Computed values

compound; symmetry; system; functional; result; expt.
2H-Si; -; -1% (11-20) biaxial strain; HSE06; "length of lattice vector a 3.807 Å; c-axis lattice parameter 6.266 Å; crystal density 2.355 g/cm3; ⟨dNN⟩ 2.335 Å; minimum first-shell distance around Si 2.335 Å; d_max from Si to its first coordination shell 2.351 Å"; "unstrained Si (α): density 2.33 g/cm³ (298 K); unstrained Si (δ, hP4, P63/mmc): a = 3.8, c = 6.28 Å (metastable, decompressed from β-Si)"
LiBiS2; R-3m; -; r2SCAN; "length of lattice vector a 3.958 Å; c-axis lattice parameter 18.92 Å; crystal density 5.435 g/cm3; ⟨dNN⟩ 2.754 Å; minimum first-shell distance around S 2.730 Å; d_max from S to its first coordination shell 2.824 Å"; -
CdHgZn2S4; R3m; -3% uniaxial strain along [11-20]; HSE06; "length of lattice vector a 4.003 Å; c-axis lattice parameter 39.77 Å; crystal density 5.279 g/cm3; ⟨dNN⟩ 2.407 Å; minimum first-shell distance around Hg 2.504 Å; d_max from Hg to its first coordination shell 2.525 Å"; -
ZrNi5; Cmmm; -; r2SCAN; "length of lattice vector a 3.666 Å; unit-cell parameter b 10.71 Å; c-axis lattice parameter 3.677 Å; crystal density 8.847 g/cm3; ⟨dNN⟩ 2.492 Å; minimum first-shell distance around Zr 2.596 Å"; -
half-Heusler TiPtGe; -; pressurized to 5 GPa; r2SCAN; "length of lattice vector a 5.895 Å; crystal density 10.23 g/cm3; ⟨dNN⟩ 2.553 Å; minimum first-shell distance around Pt 2.553 Å; d_max from Pt to its first coordination shell 2.553 Å; volume change -2.747 %"; TiPtGe (F-43m) at ambient pressure: a = 5.935 Å (powder, diffraction)
Al₂NP; P3m1, no. 156; -; r2SCAN; "length of lattice vector a 3.463 Å; c-axis lattice parameter 5.754 Å; crystal density 2.749 g/cm3; ⟨dNN⟩ 2.022 Å; minimum first-shell distance around P 2.243 Å; d_max from P to its first coordination shell 2.356 Å"; -
Cu2ZnSnS4; I-4; +2.4% biaxial strain in the (001) plane; r2SCAN; "length of lattice vector a 5.544 Å; c-axis lattice parameter 10.50 Å; crystal density 4.523 g/cm3; ⟨dNN⟩ 2.338 Å; minimum first-shell distance around S 2.316 Å; d_max from S to its first coordination shell 2.449 Å"; "unstrained Cu2ZnSnS4 (kesterite, I-4): a = 5.434, c = 10.868 Å (powder, X-ray diffraction); unstrained Cu2ZnSnS4 (tetragonal, I-4): density 4.61 g/cm³"
CaBiBO₄; C2/m, no. 12; -; r2SCAN; "length of lattice vector a 10.58 Å; unit-cell parameter b 5.075 Å; c-axis lattice parameter 7.557 Å; crystal density 5.688 g/cm3; ⟨dNN⟩ 1.715 Å; cell angle beta (conventional cell) 111.2 degrees"; -
AlBN₂; R3m, no. 160; +1% (0001) biaxial strain; PBEsol; "length of lattice vector a 2.875 Å; c-axis lattice parameter 13.97 Å; crystal density 3.277 g/cm3; ⟨dNN⟩ 1.648 Å; minimum first-shell distance around B 1.518 Å; d_max from B to its first coordination shell 1.518 Å"; -
Hf₃Te₂; I4/mmm, no. 139; -; r²SCAN+D3(BJ); "length of lattice vector a 3.682 Å; c-axis lattice parameter 18.21 Å; crystal density 10.64 g/cm3; ⟨dNN⟩ 2.937 Å; minimum first-shell distance around Te 2.917 Å; d_max from Te to its first coordination shell 3.018 Å"; a = 3.684, c = 17.901 Å (cell quoted from ICSD entry 75936)
downeyite (SeO₂); -; -; r²SCAN+D3(BJ); "length of lattice vector a 8.329 Å; c-axis lattice parameter 5.073 Å; crystal density 4.188 g/cm3; ⟨dNN⟩ 1.687 Å; minimum first-shell distance around Se 1.629 Å; d_max from Se to its first coordination shell 1.804 Å"; a = 8.35 Å (tetragonal), density 4.161 g/cm³ (downeyite, X-ray)
ScAuGe; F-43m, no. 216; -; r2SCAN; "length of lattice vector a 6.238 Å; crystal density 8.605 g/cm3; ⟨dNN⟩ 2.701 Å; minimum first-shell distance around Sc 2.701 Å; d_max from Sc to its first coordination shell 2.701 Å"; -